DFT results

PBE gives HfNb2Si6 (space group C222, No. 21) (remark: doubtful: it includes the strain energy of another functional's geometry) a formation energy of -0.54 eV/atom.
As measured, ZrO2 (P21/c) has a = 5.147, b = 5.204, c = 5.313 Å (X-ray powder diffraction, on the paper's own axes). As measured, ZrO2 (α, monoclinic, P21/c) at ambient pressure has a density of 5.68 g/cm³ (293 K). PBEsol gives m-ZrO2 (under 16 GPa pressure) a lattice constant a of 4.928 Å, a lattice constant b of 5.202 Å, a lattice constant c of 4.935 Å, a density of 6.505 g/cm³, a mean distance to the nearest neighbour of 2.030 Å and a shortest distance from O to its first shell of neighbours of 2.004 Å.
Measurements on unstrained BN (hexagonal, P63/mmc) find a static permittivity of 4 (ceramic, 298 K, at 1 MHz). PBE gives w-BN (space group P63mc) (-1.6% uniaxial strain along [11-20]) a static dielectric constant of 6.8.
r2SCAN gives ordered Zr0.5Ti0.5S2 (space group P21/m, No. 11) (remark: doubtful: it includes the strain energy of another functional's geometry) a formation energy of -1.54 eV/atom.
HSE06 predicts that ordered CuCl0.2Br0.8 (space group I4/mmm, No. 139) has a theoretical smallest direct gap of 3.102 eV.
PBE predicts that VHfO4 (space group Pmn21, No. 31) has a magnetic moment of 0.17 μB/atom.
r2SCAN gives HgSiN2 (space group P3m1) a volume of 12.3 Å³/atom.
PBEsol gives AgReO4 (space group I41/a) (+2.4% biaxial strain in the (100) plane) (remark: doubtful) a hole mass (harmonic mean over directions) of 2.122 m_e.